{"compound": "Mo4AlLiO8", "space_group": "F-43m, no. 216", "method": "hybrid DFT (HSE06)", "calculated least direct gap [eV]": 2.76, "density [g/cm³]": 6.19, "energy above competing phases [meV/atom]": 58}
{"compound": "Rb2LiNbO4", "space_group": "Cmc21", "method": "hybrid DFT (HSE06)", "calculated least direct gap [eV]": 5.54}
{"compound": "FeY2S5", "space_group": "P21/c, no. 14", "method": "HSE06+D3", "calculated least direct gap [eV]": 1.58, "density [g/cm³]": 4.19}
{"compound": "AlLaO3", "space_group": "C2/c, no. 15", "method": "DFT (r2SCAN)", "calculated least direct gap [eV]": 5.08, "lab value": "AlLaO3 (R-3c): band gap = 5.6 eV (single crystal, optical measurement)"}
{"compound": "Cr4InAgS8 thiospinel", "method": "hybrid DFT (HSE06)", "calculated least direct gap [eV]": 1.36}
{"compound": "Ca2SiO4", "space_group": "P-42m, no. 111", "method": "DFT (r2SCAN)", "calculated least direct gap [eV]": 4.06}
{"compound": "Mg3BeO4", "space_group": "Cmc21", "method": "hybrid DFT (HSE06)", "calculated least direct gap [eV]": 6.02, "density [g/cm³]": 3.43}
{"compound": "K2BaO4", "space_group": "I4/mmm, no. 139", "method": "hybrid DFT (HSE06)", "calculated least direct gap [eV]": 1.44, "calculated band gap with spin-orbit coupling [eV]": 1.22}
{"compound": "AlAg5S4", "space_group": "P-421m, no. 113", "method": "r2SCAN+rVV10", "calculated least direct gap [eV]": 1.01}
{"compound": "Mn3Cu2Se4", "space_group": "P-43m, no. 215", "method": "hybrid DFT (HSE06)", "calculated least direct gap [eV]": 1.77}
{"compound": "Al2Ge2O7", "space_group": "P2/m, no. 10", "method": "hybrid DFT (HSE06)", "calculated least direct gap [eV]": 4.64}
{"compound": "MoMgF8", "space_group": "P-1, no. 2", "method": "r2SCAN+rVV10", "calculated least direct gap [eV]": 0.60}
{"compound": "V3Hf4Li2N9", "space_group": "C2/m, no. 12", "method": "DFT (r2SCAN)", "calculated least direct gap [eV]": 0.19}
{"compound": "VMnLi2O4F", "space_group": "Pnma, no. 62", "method": "r2SCAN+U", "calculated least direct gap [eV]": 2.09}
{"compound": "Fe2NiLi2O5", "space_group": "C2/c, no. 15", "method": "r2SCAN+U", "calculated least direct gap [eV]": 2.46}
{"compound": "Sc2S3", "space_group": "R-3c, no. 167", "method": "hybrid DFT (HSE06)", "calculated least direct gap [eV]": 2.80, "lab value": "Sc2S3 (Fddd): band gap = 2.53 eV (powder, diffuse reflection spectroscopy)"}